DFT results

- PbSiCSn [R3m], [11̄00]–[0001] shear strain: +2.25%: DFT (LDA) mean density of states in a window of roughly ±0.2 eV centred on E_F 0.317 states/eV per atom, average band velocity magnitude at E_F 9.067 10⁵ m/s, ΔE vs. the undeformed cell -0.099 meV/atom, tangential stress -0.056 GPa
- AlTlNP [R3m]: PET-OMAD-S (machine-learned potential) frequency of the lowest Γ-point optical mode (negative values denote imaginary frequencies) -93.57 cm^-1
- Ti₂HfN₃ [I4/mmm]: MACE-MPA-0 (machine-learned potential) mean atomic volume 10 Å3/atom
- Al₂GaSb₃ [P3m1], external pressure of 3 GPa: PET-OMat-S (machine-learned potential) frequency of the lowest Γ-point optical mode (negative values denote imaginary frequencies) 39.90 cm^-1
- Hf₂GeSiO₈ [Cmm2]: DFT-PBEsol E_form -2.9 eV atom⁻¹
- YSc3AlN5 [Cm]: DFT-r2SCAN directionally averaged hole effective mass (harmonic mean) 0.428 m0
- ZrRh [Pm3̄m], fixed CuZr cell: DFT-PBE ⟨d_NN⟩ 2.831 Å, average of the 8 shortest interatomic distances from the Rh site 2.831 Å
- W3VS7Se [P3m1], +2% biaxial strain in the (0001) plane: DFT-PBEsol net spin moment 0.0 Bohr magnetons per atom
- CsAu3Se2 [P-3m1], -2.25% biaxial strain in the (10-10) plane, other dimensions held: HSE06@PBE calculated E_g (direct) 2.212 eV
- Nb₂Ta₂HfN₅ [Amm2]: DFT-PBEsol mean atomic volume 11 Å3/atom
- rutile germanium oxide, ε_biax = +1.5% in the (001) plane: DFT-r2SCAN calculated VBM–CBM gap 2.1 eV [measured: unstrained GeO2 (rutile, P42/mnm): band gap = 4.68 eV (10 K, optical absorption)]
- monoclinic disodium carbonate, +3.6% equibiaxial strain in (100), other strain components zero: DFT-PBE effective mass of electrons 0.61 m0